compound & space group & observed & theory & V/N [Å³/atom] \\
\hline
LiAuO$_{2}$ & C2/m, #12 & - & r2SCAN & 11.3 \\
CaTi$_{5}$Pd$_{2}$ & P4/mmm, #123 & - & r2SCAN & 18.1 \\
Na$_{2}$Li$_{2}$Cu$_{4}$S$_{5}$ & R$\bar{3}$m, #166 & - & r2SCAN+rVV10 & 16.2 \\
MgHgZn & P6$_{3}$/mmc, #194 & - & r2SCAN & 18.9 \\
anti-K2NiF4-type Ca$_{4}$As$_{2}$O & - & - & HSE06 & 22.7 \\
YPd$_{3}$Pt$_{2}$ & P6/mmm, #191 & - & PBE & 18.2 \\
cubic antiperovskite Ba$_{3}$SnO & - & volume = 32.34 Å³/atom (diffraction) & r2SCAN & 32.7 \\
beta-LiAl & Fd-3m & - & r2SCAN & 15.9 \\